| Formula | Space group | Case | Functional | Remark | Result | measured |
|---|---|---|---|---|---|---|
| K3GaAs2 | Ibam, #72 | - | HSE06+D3 | - | calculated direct band gap 1.50 eV; calculated fundamental gap including spin–orbit effects 1.48 eV; density 3.21 g/cm³; E_hull (compound itself excluded from the hull) 6 meV/atom | - |
| Li5Ag4AuSc6In4O20 | C2/m, #12 | - | r2SCAN meta-GGA | - | V/N 12 Å³ per atom | - |
| H3P7O9 | P1 | - | GW (G0W0@r²SCAN) | - | calculated Eg 6.7 eV | - |
| HfNbO4 | P21/c | - | r2SCAN meta-GGA | the magnetic order is undecided | magnetic moment 0.0 μB per atom | - |
| NaAlGeO4 | I-4 | (123) surface | r2SCAN meta-GGA | perhaps lowered by a distortion | γ_surf 1.3 J m⁻² | - |
| AgSbS2 | Pnma | - | r²SCAN+D4 | - | magnetic moment 0.0 μB per atom | - |
| CaY2HfCON2 | P4/nmm | - | r2SCAN meta-GGA | - | G-modulus 126 GPa; Young's modulus 301 GPa | - |
| FER-type zeolite SiO2 | Immm, #71 | - | r2SCAN meta-GGA | - | magnetic moment 0.0 μB per atom | - |
| LaAl4 | Imma, #74 | - | r2SCAN meta-GGA | - | E_form -0.3 eV atom⁻¹ | LaAl4 (β'): formation enthalpy = -0.365 eV/atom |
| Rb2Ta2WTeO12 | C2/m | - | r2SCAN meta-GGA | - | bulk modulus B0 128 GPa | - |
| CuAl2-type FeGe2 | - | - | r2SCAN meta-GGA | - | V/N 14 Å³ per atom | - |
| Rh2ZnGa | Fm-3m, #225 | - | r2SCAN meta-GGA | - | bulk modulus B0 209 GPa | - |
| Ba3ZnO4 | Cmm2, #35 | - | HSE06 hybrid DFT | - | calculated Eg 2.3 eV | - |
| SrLa2Al3O9(10-10) | P-3m1, #164 | - | r2SCAN meta-GGA | - | γ_surf 1.4 J m⁻² | - |
| MgVO3 | Cmcm, #63 | - | r²SCAN+U | - | calculated Eg 2.5 eV | - |
| Zr4Fe6RuAl | P-3m1, #164 | - | r2SCAN meta-GGA | - | density 7.47 g/cm³; E_hull (compound itself excluded from the hull) 50 meV/atom; crystal binding energy relative to isolated atoms 5.34 eV atom⁻¹; electronic density of states at the Fermi level N(EF) 0.54 per eV per atom | - |
| HfNTe | P2/c, #13 | - | r2SCAN meta-GGA | - | bulk modulus B0 30 GPa | - |
| Ba3Ga2N4 | Pnna, #52 | - | an estimate of Ce³⁺'s light (r²SCAN+U ΔSCF and a learned potential's force constants, scaled to measurement) | - | estimated photon energy of 5d → 4f emission from trivalent cerium 2.12 eV | - |
| Bi4TeSe5 | P-3m1 | (0001) surface | r²SCAN+rVV10 | - | γ_surf 0.1 J m⁻² | - |
| Mg9PtAu8Sn9 | I-4m2, #119 | - | r2SCAN meta-GGA | - | bulk modulus B0 81 GPa | - |
| cubic Laves phase PrPt2(100) | - | same facet, different termination | r2SCAN meta-GGA | - | γ_surf 1.6 J m⁻² | - |
| CsMgMnSbO6 | P-1, #2 | - | DFT (PBEsol) | - | largest local moment 2.38 μB; μ_0M_s 0.00 T; energy change from FM to the most stable non-FM ordering -7 meV per magnetic atom | - |
| SbB4Br4 | P4/nnc, #126 | - | HSE06 hybrid DFT | - | calculated Eg 2.2 eV | - |
| CsYH4 | P4/nbm | - | r2SCAN meta-GGA | - | V/N 17 Å³ per atom | - |